{"formula": "Ca2V3S5", "sg": "P42/m, No. 84", "xc": "DFT-r2SCAN", "theoretical density [g cm⁻³]": 3.49, "E_coh [eV per atom]": 4.94}
{"formula": "RbLi3SiO4", "sg": "P-1, No. 2", "xc": "DFT-r2SCAN", "magnetization M [Bohr magnetons per atom]": 0.00}
{"formula": "LaCm3O6", "sg": "P3m1", "xc": "DFT-HSE06", "theoretical band gap E_g [eV]": 4.51}
{"formula": "CsCuTe", "sg": "P63/mmc, No. 194", "xc": "DFT-r2SCAN", "theoretical direct band gap [eV]": 0.96}
{"formula": "Ca2Ag9Al8", "sg": "R-3m, No. 166", "xc": "DFT-r2SCAN", "formation energy from the elements [eV per atom]": -0.19}
{"formula": "LuNi4SnB", "sg": "F-43m, No. 216", "xc": "DFT-r2SCAN", "magnetization M [Bohr magnetons per atom]": 0.00}
{"formula": "Tl2ZnBr4", "sg": "Pnma, No. 62", "xc": "r²SCAN+rVV10", "theoretical density [g cm⁻³]": 5.86, "signed distance to the hull of all other phases (positive above) [meV/atom]": 11, "E_coh [eV per atom]": 2.75}
{"formula": "Ca2Ni3Ru3B4", "sg": "Cmmm, No. 65", "xc": "DFT-r2SCAN", "atomic volume [Å3/atom]": 12.1}
{"formula": "β-boron oxide", "sg": "Cmc21, No. 36", "xc": "DFT-HSE06", "bulk modulus calculated with the HSE06 hybrid functional [GPa]": 179, "shear modulus (HSE06) [GPa]": 174, "E (HSE06) [GPa]": 395, "observed": "bulk modulus = 169.9 GPa (XRD equation of state); B2O3 (amorphous): shear modulus = 6.9 GPa, Young's modulus = 17 GPa"}
{"formula": "NaFe11O17", "sg": "R3m, No. 160", "xc": "r²SCAN+U", "theoretical density [g cm⁻³]": 4.16, "signed distance to the hull of all other phases (positive above) [meV/atom]": 40}
{"formula": "C8H6O4S2", "sg": "P-1, No. 2", "xc": "r²SCAN+D4", "atomic volume [Å3/atom]": 11.0}
{"formula": "Hf7O8N4", "sg": "P1", "case": "gap: HSE06, wavelength: 589, thickness: 500", "xc": "an independent-particle absorption spectrum (r²SCAN+rVV10, shifted to HSE06's gap)", "constringence": 31.4}
{"formula": "MoMnP", "sg": "P-62m, No. 189", "xc": "DFT-PBEsol", "mean linear thermal expansion coefficient at room temperature (full QHA, PBEsol) [ppm/°C]": 7.6, "absolute ratio of negative- to positive-Grüneisen mode contributions to thermal expansion at room temperature (PBEsol) [%]": 0.0}
{"formula": "Li2PaF7", "sg": "R3m, No. 160", "xc": "DFT-r2SCAN", "formation energy from the elements [eV per atom]": -3.64}
{"formula": "P2BrCl7", "sg": "P21, No. 4", "xc": "r²SCAN+D4", "atomic volume [Å3/atom]": 28.9}
{"formula": "RbPdAuCl4", "sg": "P-1, No. 2", "xc": "DFT-r2SCAN", "atomic volume [Å3/atom]": 30.5}